First-principles data

zinc-blende gallium monoarsenide (F4̄3m, No. 216) | G0W0 from r²SCAN | theoretical band gap by G0W0: 1.44 eV [experimental value: band gap = 1.43 eV (sphalerite, at Γ)]
indium digermanate (P2₁/c, No. 14) | G0W0 from r²SCAN | theoretical band gap by G0W0: 4.41 eV [experimental value: In2Ge2O7 (C2/m): band gap = 4.43 eV]
BGGS (P1, No. 1) | G0W0 from r²SCAN | theoretical band gap by G0W0: 4.31 eV [experimental value: BaGa2GeS6 (trigonal, R3): band gap = 3.26 eV]
berlinite (aluminum orthophosphate) | G0W0 from r²SCAN | theoretical band gap by G0W0: 9.77 eV [experimental value: AlPO4 (phase not stated): optical gap = 8.1 eV]
Ga₂GeO₅ (P1̄, No. 2) | G0W0 from r²SCAN | theoretical band gap by G0W0: 5.46 eV
M'-holmium orthotantalate | G0W0 from r²SCAN (remark: 4f levels left out) | theoretical band gap by G0W0: 6.30 eV
CdLuCsTe₃ (Cmcm, No. 63) | G0W0 from r²SCAN | theoretical band gap by G0W0: 2.81 eV
Cd₂MgS₃ (Cmc2₁, No. 36) | G0W0 from r²SCAN | theoretical band gap by G0W0: 3.44 eV
CaMgAsO₄F (C2/c, No. 15) | G0W0 from r²SCAN | theoretical band gap by G0W0: 7.78 eV
zircon dysprosium orthovanadate, atoms: as cut | G0W0 from r²SCAN (remark: 4f levels left out) | theoretical band gap by G0W0: 5.21 eV [experimental value: band gap = 3.65 eV (powder, diffuse reflectance)]
ZnCd₃S₄ (P4̄3m, No. 215) | G0W0 from r²SCAN | theoretical band gap by G0W0: 2.60 eV
spinel zinc gallium oxide | G0W0 from r²SCAN | theoretical band gap by G0W0: 4.98 eV
Li₂C₂N₈·2H₂O (P1̄, No. 2) | G0W0 from r²SCAN | theoretical band gap by G0W0: 7.33 eV
Bi₃AsTe₆ (R3m, No. 160) | G0W0 from r²SCAN | theoretical band gap by G0W0: 0.67 eV
SnZnAsP (I2₁2₁2₁, No. 24) | G0W0 from r²SCAN | theoretical band gap by G0W0: 1.20 eV
cryolite-type sodium hexafluoroindate | G0W0 from r²SCAN | theoretical band gap by G0W0: 10.24 eV
CaNbO4 (P-1) | G0W0 from r²SCAN | theoretical band gap by G0W0: 5.32 eV
Ti₄Sr₃RaO₁₂ (Im3̄m, No. 229) | G0W0 from r²SCAN | theoretical band gap by G0W0: 3.53 eV
Mg₄TeSe₂S (P4̄m2, No. 115) | G0W0 from r²SCAN | theoretical band gap by G0W0: 3.73 eV
Hg₃MgTe₄ (P4̄3m, No. 215), against: CdTe | G0W0 from r²SCAN | theoretical band gap by G0W0: 0.80 eV
cadmium silicon diphosphide (I4̄2d, No. 122) | G0W0 from r²SCAN | theoretical band gap by G0W0: 2.10 eV [experimental value: band gap = 2.2 eV]
Cd₄Te₃Se (I4̄2m, No. 121) | G0W0 from r²SCAN | theoretical band gap by G0W0: 1.66 eV